First-principles data

Q: What does HSE06 give for ErNbO4 (C2/c) (remark: 4f moments left out)?
A: The magnetic moment is 0.0 μB/atom.

Q: What does r2SCAN give for palladium chromium oxide (PdCrO$_{4}$) (Imma, orthorhombic)?
A: The density is 5.05 g cm⁻³ and the cohesive energy is 4.42 eV atom⁻¹.

Q: What does r2SCAN+U give for manganese chromium fluoride (MnCrF$_{6}$) (P-1, triclinic)?
A: The atomic volume is 12 Å3/atom.

Task: estimate the HSE06 result for copper phosphide (CuP$_{2}$) (P2$_{1}$/c, monoclinic).
Answer: atomic volume 17 Å3/atom
In experiments on it, the volume is 16.14 Å³/atom (diffraction).

Task: estimate the r2SCAN result for Lu3PdAg2Al3 (P-62m).
Answer: atomic volume 20 Å3/atom

Task: estimate the PBE result for Ba1 O6 Te2 (Cmcm, orthorhombic).
Answer: magnetic moment 0.0 μB/atom

Task: estimate the r2SCAN+U+rVV10 result for cesium chromium titanium chloride (Cs$_{2}$CrTiCl$_{6}$) (C2/m, monoclinic) (remark: the magnetic order is undecided).
Answer: maximum on-site magnetic moment 3.41 μ_B, μ$_{0M}$ 0.00 T and magnetic energy difference ΔE = E$_{other}$ − E$_{FM}$ (lowest-energy other order) -97 meV per magnetic atom

Task: estimate the PBE result for lanthanum chromium nitride (La$_{3}$Cr$_{2}$N$_{6}$) (I4/mmm, tetragonal).
Answer: atomic volume 14 Å3/atom